DFT results

formula; space group; case; method; remark; result; expt.
rock-salt ZnO; Fm-3m; -; DFT-r2SCAN; doubtful: two programs disagree under PBEsol; "average κL at 300 K 10.76 W m⁻¹ K⁻¹; average κL at 300 K (isotopically pure) 10.91 W m⁻¹ K⁻¹"; ZnO (P63mc): thermal conductivity = 0.6 W/(cm K)
cadmium mercury zinc telluride (Cd2HgZnTe4); P-4m2, #115; -; DFT-r2SCAN; doubtful: two programs disagree under PBEsol; "average κL at 300 K 1.544 W m⁻¹ K⁻¹; lattice thermal conductivity κL along c at 300 K 1.146 W m⁻¹ K⁻¹; average κL at 300 K (isotopically pure) 1.559 W m⁻¹ K⁻¹"; -
ordered Mg0.75Cd0.25Te; P-43m, #215; -; PET-MAD-S 1.6 (machine-learned potential); -; "average κL at 300 K 7.208 W m⁻¹ K⁻¹; average κL at 300 K (isotopically pure) 7.407 W m⁻¹ K⁻¹"; -
chalcopyrite silver indium selenide; -; -; PET-OMAD-S (machine-learned potential); -; "average κL at 300 K 1.161 W m⁻¹ K⁻¹; lattice contribution to the thermal conductivity normal to the c axis at 300 K 1.189 W m⁻¹ K⁻¹; lattice thermal conductivity κL along c at 300 K 1.106 W m⁻¹ K⁻¹; average κL at 300 K (isotopically pure) 1.164 W m⁻¹ K⁻¹"; thermal conductivity = 3 W/(m K) (298 K), thermal conductivity = 3 W/(m K) (chalcopyrite, 300 K)
wurtzite zinc telluride; P6_3mc, #186; -1.5% [11-20] uniaxial strain; PET-OMat-S (machine-learned potential); -; "average κL at 300 K 14.31 W m⁻¹ K⁻¹; lattice contribution to the thermal conductivity normal to the c axis at 300 K 14.26 W m⁻¹ K⁻¹; lattice thermal conductivity κL along c at 300 K 14.42 W m⁻¹ K⁻¹; average κL at 300 K (isotopically pure) 14.76 W m⁻¹ K⁻¹"; unstrained ZnTe (F-43m): thermal conductivity = 18 W/(m K) (300 K), thermal conductivity = 0.18 W/(cm K) (300 K, lattice part)
yttrium fluorosulfide; P-6m2, #187; -; PET-MAD-S 1.6 (machine-learned potential); -; "average κL at 300 K 5.768 W m⁻¹ K⁻¹; lattice contribution to the thermal conductivity normal to the c axis at 300 K 5.537 W m⁻¹ K⁻¹; lattice thermal conductivity κL along c at 300 K 6.228 W m⁻¹ K⁻¹; average κL at 300 K (isotopically pure) 5.774 W m⁻¹ K⁻¹"; -
hafnium(IV) nitride; C2/m, #12; -; PET-MAD-S 1.6 (machine-learned potential); -; "average κL at 300 K 12.53 W m⁻¹ K⁻¹; average κL at 300 K (isotopically pure) 12.60 W m⁻¹ K⁻¹"; -
Ba2HfZrO6; P4/mmm; -0.8% biaxial strain in the (001) plane; PET-OMat-S (machine-learned potential); -; "average κL at 300 K 5.776 W m⁻¹ K⁻¹; lattice contribution to the thermal conductivity normal to the c axis at 300 K 5.594 W m⁻¹ K⁻¹; lattice thermal conductivity κL along c at 300 K 6.140 W m⁻¹ K⁻¹; average κL at 300 K (isotopically pure) 5.802 W m⁻¹ K⁻¹"; -
scandium oxysulfide; P-3m1, #164; -1.5% [0001] uniaxial strain; PET-OMat-S+D3(BJ) (machine-learned potential); -; "average κL at 300 K 16.49 W m⁻¹ K⁻¹; lattice contribution to the thermal conductivity normal to the c axis at 300 K 18.17 W m⁻¹ K⁻¹; lattice thermal conductivity κL along c at 300 K 13.14 W m⁻¹ K⁻¹; average κL at 300 K (isotopically pure) 16.64 W m⁻¹ K⁻¹"; -
Al3P2Sb; P3m1; -2.4% uniaxial strain along [11-20]; PET-OMAD-S+D3(BJ) (machine-learned potential); -; "average κL at 300 K 21.45 W m⁻¹ K⁻¹; lattice contribution to the thermal conductivity normal to the c axis at 300 K 25.67 W m⁻¹ K⁻¹; lattice thermal conductivity κL along c at 300 K 13.00 W m⁻¹ K⁻¹; average κL at 300 K (isotopically pure) 21.62 W m⁻¹ K⁻¹"; -
scandium gallium copper oxide (ScGa2Cu3O6); C2/m, #12; -; PET-MAD-S 1.6 (machine-learned potential); -; "average κL at 300 K 14.56 W m⁻¹ K⁻¹; average κL at 300 K (isotopically pure) 14.71 W m⁻¹ K⁻¹"; -
Ga3AsSb2; Imm2, #44; -; PET-MAD-S 1.6 (machine-learned potential); -; "average κL at 300 K 22.11 W m⁻¹ K⁻¹; average κL at 300 K (isotopically pure) 22.52 W m⁻¹ K⁻¹"; -
sodium indium telluride (NaInTe2); P-3m1, #164; -; DFT-r2SCAN; -; "average κL at 300 K 1.063 W m⁻¹ K⁻¹; lattice contribution to the thermal conductivity normal to the c axis at 300 K 1.249 W m⁻¹ K⁻¹; lattice thermal conductivity κL along c at 300 K 0.691 W m⁻¹ K⁻¹; average κL at 300 K (isotopically pure) 1.066 W m⁻¹ K⁻¹"; -
β-Si3N4; P63/m; +1.5% biaxial strain in the (0001) plane; PET-OMat-S (machine-learned potential); -; "average κL at 300 K 157.1 W m⁻¹ K⁻¹; lattice contribution to the thermal conductivity normal to the c axis at 300 K 112.7 W m⁻¹ K⁻¹; lattice thermal conductivity κL along c at 300 K 245.9 W m⁻¹ K⁻¹; average κL at 300 K (isotopically pure) 164.0 W m⁻¹ K⁻¹"; "unstrained Si3N4 (P63/m): thermal conductivity = 69 W/(m K) (in the basal plane, 300 K); unstrained Si3N4 (β, P63/m): thermal conductivity = 0.3 W/(cm K) (ceramic, 298 K, hot-pressed), thermal conductivity = 180 W/(m K) (along c, individual grain in sintered ceramic, thermoreflectance microscopy)"
zircon-type lutetium orthovanadate; I4_1/amd, #141; -; DFT-r2SCAN; -; "average κL at 300 K 7.163 W m⁻¹ K⁻¹; lattice contribution to the thermal conductivity normal to the c axis at 300 K 6.881 W m⁻¹ K⁻¹; lattice thermal conductivity κL along c at 300 K 7.729 W m⁻¹ K⁻¹; average κL at 300 K (isotopically pure) 7.170 W m⁻¹ K⁻¹"; thermal conductivity = 7.5 W/(m K) (single crystal, along a, undoped, approximate literature average), thermal conductivity = 8 W/(m K) (single crystal, along c, undoped, approximate literature average)
ordered Ga0.5Al0.5N; P4/mmm, #123; +1.5% [100] uniaxial strain; DFT-r2SCAN; -; "average κL at 300 K 23.50 W m⁻¹ K⁻¹; lattice contribution to the thermal conductivity normal to the c axis at 300 K 24.34 W m⁻¹ K⁻¹; lattice thermal conductivity κL along c at 300 K 21.81 W m⁻¹ K⁻¹; average κL at 300 K (isotopically pure) 23.65 W m⁻¹ K⁻¹"; -
barium zirconium tin oxide (Ba2ZrSnO6); Fm-3m, #225; -; DFT-PBEsol; doubtful: two programs disagree under PBEsol; "average κL at 300 K 6.678 W m⁻¹ K⁻¹; average κL at 300 K (isotopically pure) 6.744 W m⁻¹ K⁻¹"; -
ordered Mg0.6Zn0.4O; R-3m, #166; (0001) plane strained biaxially by +0.8%; PET-OMAD-S (machine-learned potential); -; "average κL at 300 K 7.385 W m⁻¹ K⁻¹; lattice contribution to the thermal conductivity normal to the c axis at 300 K 8.508 W m⁻¹ K⁻¹; lattice thermal conductivity κL along c at 300 K 5.139 W m⁻¹ K⁻¹; average κL at 300 K (isotopically pure) 7.539 W m⁻¹ K⁻¹"; -
sodium tantalum nitride (NaTaN2); I-42d, #122; -; DFT-r2SCAN; -; "average κL at 300 K 9.053 W m⁻¹ K⁻¹; lattice contribution to the thermal conductivity normal to the c axis at 300 K 8.114 W m⁻¹ K⁻¹; lattice thermal conductivity κL along c at 300 K 10.93 W m⁻¹ K⁻¹; average κL at 300 K (isotopically pure) 9.058 W m⁻¹ K⁻¹"; -
CaCdC2N4; R-3m; 2 + 2 superlattice; PET-OMAD-S (machine-learned potential); -; "average κL at 300 K 3.581 W m⁻¹ K⁻¹; lattice contribution to the thermal conductivity normal to the c axis at 300 K 3.821 W m⁻¹ K⁻¹; lattice thermal conductivity κL along c at 300 K 3.100 W m⁻¹ K⁻¹; average κL at 300 K (isotopically pure) 3.595 W m⁻¹ K⁻¹"; -
Si7C; I-42m, #121; at 7.5 gigapascals; PET-OMat-S (machine-learned potential); -; "average κL at 300 K 83.05 W m⁻¹ K⁻¹; lattice contribution to the thermal conductivity normal to the c axis at 300 K 88.53 W m⁻¹ K⁻¹; lattice thermal conductivity κL along c at 300 K 72.09 W m⁻¹ K⁻¹; average κL at 300 K (isotopically pure) 87.02 W m⁻¹ K⁻¹"; -
wolframite-type scandium tantalate; -; -; PET-MAD-S 1.6 (machine-learned potential); -; "average κL at 300 K 8.421 W m⁻¹ K⁻¹; average κL at 300 K (isotopically pure) 8.425 W m⁻¹ K⁻¹"; -
tin disulfide; R-3m, #166; -; rVV10; doubtful; "average κL at 300 K 6.893 W m⁻¹ K⁻¹; lattice contribution to the thermal conductivity normal to the c axis at 300 K 9.623 W m⁻¹ K⁻¹; lattice thermal conductivity κL along c at 300 K 1.434 W m⁻¹ K⁻¹; average κL at 300 K (isotopically pure) 7.013 W m⁻¹ K⁻¹"; SnS2 (P-3m1): thermal conductivity = 3.45 W/(m K) (nanostructure, 16 nm, in the basal plane, 295 K, microfabricated thermoelectric measurement platform)
tetragonal lanthanum vanadate; I4_1/amd, #141; -; PET-OMAD-S+D3(BJ) (machine-learned potential); -; "average κL at 300 K 3.963 W m⁻¹ K⁻¹; lattice contribution to the thermal conductivity normal to the c axis at 300 K 2.990 W m⁻¹ K⁻¹; lattice thermal conductivity κL along c at 300 K 5.910 W m⁻¹ K⁻¹; average κL at 300 K (isotopically pure) 3.968 W m⁻¹ K⁻¹"; -
yttrium silver telluride (YAgTe2); P3m1, #156; -; PET-OMAD-S (machine-learned potential); -; "average κL at 300 K 1.055 W m⁻¹ K⁻¹; lattice contribution to the thermal conductivity normal to the c axis at 300 K 1.233 W m⁻¹ K⁻¹; lattice thermal conductivity κL along c at 300 K 0.699 W m⁻¹ K⁻¹; average κL at 300 K (isotopically pure) 1.057 W m⁻¹ K⁻¹"; -
Ga2Al2PAs3; Amm2, #38; -; PET-OMat-S (machine-learned potential); -; "average κL at 300 K 27.10 W m⁻¹ K⁻¹; average κL at 300 K (isotopically pure) 27.58 W m⁻¹ K⁻¹"; -
hawleyite (cadmium sulphide); -; -; DFT-PBEsol; -; "average κL at 300 K 15.65 W m⁻¹ K⁻¹; average κL at 300 K (isotopically pure) 16.53 W m⁻¹ K⁻¹"; CdS (wurtzite, P63mc): thermal conductivity = 0.16 W/(cm K) (298 K)
Ge2SiN4; Fd-3m; -; PET-OMat-S (machine-learned potential); -; "average κL at 300 K 41.38 W m⁻¹ K⁻¹; average κL at 300 K (isotopically pure) 44.21 W m⁻¹ K⁻¹"; -
BeO; P42/mnm; at 10 GPa; PET-OMat-S (machine-learned potential); -; "average κL at 300 K 242.9 W m⁻¹ K⁻¹; lattice contribution to the thermal conductivity normal to the c axis at 300 K 193.9 W m⁻¹ K⁻¹; lattice thermal conductivity κL along c at 300 K 341.0 W m⁻¹ K⁻¹; average κL at 300 K (isotopically pure) 245.4 W m⁻¹ K⁻¹"; "BeO (P63mc) at ambient pressure: thermal conductivity = 250 W/(m K) (substrate), thermal conductivity = 270 W/(m K) (substrate ceramic); BeO (bromellite, P63mc) at ambient pressure: thermal conductivity = 370 W/(m K) (in the basal plane)"
rubidium niobate; R3m, #160; -; DFT-PBEsol; -; "average κL at 300 K 7.806 W m⁻¹ K⁻¹; lattice contribution to the thermal conductivity normal to the c axis at 300 K 8.110 W m⁻¹ K⁻¹; lattice thermal conductivity κL along c at 300 K 7.198 W m⁻¹ K⁻¹; average κL at 300 K (isotopically pure) 7.854 W m⁻¹ K⁻¹"; -
wurtzite gallium phosphide; -; -; PET-MAD-S 1.6 (machine-learned potential); -; "average κL at 300 K 100.7 W m⁻¹ K⁻¹; lattice contribution to the thermal conductivity normal to the c axis at 300 K 102.9 W m⁻¹ K⁻¹; lattice thermal conductivity κL along c at 300 K 96.41 W m⁻¹ K⁻¹; average κL at 300 K (isotopically pure) 109.4 W m⁻¹ K⁻¹"; "GaP (F-43m): thermal conductivity = 79 W/(m K), thermal conductivity = 77 W/(m K) (300 K, handbook value); GaP (zincblende, F-43m): thermal conductivity = 110 W/(m K) (298 K)"
InAl3P3As; Amm2, #38; -; PET-OMat-S (machine-learned potential); -; "average κL at 300 K 23.66 W m⁻¹ K⁻¹; average κL at 300 K (isotopically pure) 23.70 W m⁻¹ K⁻¹"; -